Simulation summary

## In₂Ga₅As₆Sb (space group R3m)
DFT-r2SCAN results
remark: without LO-TO splitting
top optical phonon: 271 cm⁻¹

## MgSc₂Zr (space group P4/mmm)
vdW-DF3-opt2 results
remark: without LO-TO splitting
top optical phonon: 240 cm⁻¹

## KTlPb₂Cl₆ (space group R3)
PET-MAD-S 1.6 (machine-learned potential) results
remark: without LO-TO splitting
top optical phonon: 244 cm⁻¹

## layered perovskite strontium orthotitanate
DFT-r2SCAN results
remark: without LO-TO splitting
top optical phonon: 565 cm⁻¹
measured: highest zone-centre phonon 578 cm⁻¹ (powder, Raman)

## EuSc₂O₄I (space group P4/mmm)
DFT-HSE06 results
remark: without LO-TO splitting
top optical phonon: 578 cm⁻¹

## nickel stannate (space group R3̄)
rigid-ion Morse (force field) results
remark: without LO-TO splitting
top optical phonon: 758 cm⁻¹

## HgGeS (space group P3m1), +2.4% biaxial strain in (0001), no Poisson relaxation
rVV10 results
remark: without LO-TO splitting
top optical phonon: 326 cm⁻¹

## MgY₃C (space group Pm3̄m)
DFT (LDA) results
remark: without LO-TO splitting
top optical phonon: 246 cm⁻¹